DFT results

B2 ruthenium aluminide (space group Pm-3m) by GGA-PBE → formation energy per atom -0.64 eV atom⁻¹ [expt.: formation enthalpy = -109 kJ/mol (calorimetry)]
orthorhombic Sn2GeSiO8 (space group Cmmm), -2.4% uniaxial strain along [001] by rigid-ion Morse (force field) → strain energy per atom 6.826 meV/atom, uniaxial stress (tension positive) -8.924 GPa